First-principles data

* WVSi3C5 [P3m1]: PET-OMat-S (machine-learned potential) ΔEf 0.10 eV per atom
* CoAu2CuIn2 [P3m1]: PBEsol ΔEf 0.07 eV per atom
* ordered Cd0.5Zn0.5S0.5Se0.5 [P63mc]: PBEsol ΔEf -0.65 eV per atom
* ordered Mg0.5Zn0.5LaIn [Cmcm]: SCAN+rVV10 (remark: doubtful: it includes the strain energy of another functional's geometry) ΔEf -0.47 eV per atom
* Sc2SiO [R-3m]: optB88-vdW (remark: doubtful: it includes the strain energy of another functional's geometry) ΔEf -1.95 eV per atom
* Co2PtIr2Al3 [Pmm2]: r2SCAN (remark: doubtful: it includes the strain energy of another functional's geometry) ΔEf -0.46 eV per atom
* EuCoZn3 [Pm-3m]: PBEsol ΔEf -0.10 eV per atom
* Ta2Nb3Ti2 [R-3m]: PBEsol ΔEf 0.05 eV per atom
* Ba3GaAlSn2 [Imm2]: PBEsol ΔEf -0.61 eV per atom
* MoCo3 [P-6m2]: PBEsol ΔEf 0.18 eV per atom; vs measured: MoCo3 (P63/mmc): formation enthalpy -21.2 kJ/mol (298 K, solid-electrolyte emf data)
* CsCl-type CdLa: PET-MAD-S 1.6 (machine-learned potential) ΔEf -0.37 eV per atom
* Mg2ZnGeO4 [C2/m]: HSE06 (remark: doubtful: it includes the strain energy of another functional's geometry) ΔEf -1.82 eV per atom
* Yb3InC [Pm-3m]: BEEF-vdW ΔEf -0.04 eV per atom
* ordered GaP0.2As0.4Sb0.4 [I-4m2]: HSE06 (remark: doubtful: it includes the strain energy of another functional's geometry) ΔEf -0.34 eV per atom
* Zr4FeGa [P4/mcc]: PET-OMat-S (machine-learned potential) ΔEf -0.31 eV per atom
* ordered Hf1.5Zr1.5TaN [Fmmm]: rev-vdW-DF2 ΔEf -0.82 eV per atom
* Sc2CoNiZn2 [Pmma]: WC (remark: doubtful: it includes the strain energy of another functional's geometry) ΔEf -0.40 eV per atom
* Ca2TiBiSe6 [R-3]: PET-OMat-S (machine-learned potential) ΔEf -1.05 eV per atom
* zinc-blende InSb: OFR2 ΔEf -0.18 eV per atom; vs measured: formation enthalpy -30.5 kJ/mol (cubic, 298 K)
* L12 Ni3In, spins ferromagnetic: LDA (remark: doubtful: it includes the strain energy of another functional's geometry) ΔEf -0.08 eV per atom; vs measured: Ni3In (P63/mmc): formation enthalpy -46.93 kJ/mol (298.15 K, experimental value quoted from Schmid)
* ordered Mg0.25Cd0.75Se0.75Te0.25 [Pmm2]: r2SCAN ΔEf -0.74 eV per atom
* ordered FeI2.5Br0.5 [Cm]: PET-OMat-S (machine-learned potential) (remark: doubtful: it includes the strain energy of another functional's geometry) ΔEf -0.29 eV per atom
* BeCd3S2Se2 [R3m]: BLYP (remark: doubtful: it includes the strain energy of another functional's geometry) ΔEf -0.66 eV per atom
* NbRu2 [P63/mmc]: BEEF-vdW (remark: doubtful: it includes the strain energy of another functional's geometry) ΔEf -0.08 eV per atom
* ordered Sn0.1Ge0.3Si0.6 [I-4m2]: PET-OMAD-S (machine-learned potential) ΔEf 0.05 eV per atom
* CoPtNi4 [Pm]: r2SCAN ΔEf -0.03 eV per atom
* NaLi2Ba3SbBi2 [Imm2]: vdW-DF (remark: doubtful: it includes the strain energy of another functional's geometry) ΔEf -0.92 eV per atom
* ordered Mg0.4Cd0.2Zn0.4Te [I-4m2]: PET-MAD-S 1.6 (machine-learned potential) ΔEf -0.78 eV per atom
* Zn5HgSSe5 [R3]: PET-MAD-S 1.6 (machine-learned potential) ΔEf -0.77 eV per atom
* Zr4AlCdC2 [P-6m2]: RPA@r²SCAN ΔEf -0.69 eV per atom
* AuSnP [C2]: PBEsol ΔEf -0.12 eV per atom
* In6NP4As [P3m1]: r2SCAN ΔEf -0.22 eV per atom